Calculated properties

Formula, Symmetry, Method, Atomic volume [Å³ per atom], expt.
rhombohedral BiInO3, #161, MACE-MPA-0 (machine-learned potential), 15, BiInO3 (Pna21): volume 13.99 Å³/atom (diffraction)
rhombohedral LaNiO3, -, PET-OMat-S (machine-learned potential), 12, volume 11.25 Å³/atom (diffraction)
monoclinic Ba2ZnPAs, #11, DFT (PBEsol), 30, -
triclinic CsGaCl3, #2, DFT (PBEsol), 34, -
Cu2ZnZrSe4, I-42m, PET-OMat-S (machine-learned potential), 24, -
Ba3Hf2ZrP6, C2/m, r2SCAN meta-GGA, 25, -
hexagonal Mn, #194, vdW-DF3-opt1, 10, "Mn (I-43m): volume 12.21 Å³/atom (298 K, diffraction)"
orthorhombic KNa2P, #59, r2SCAN meta-GGA, 28, -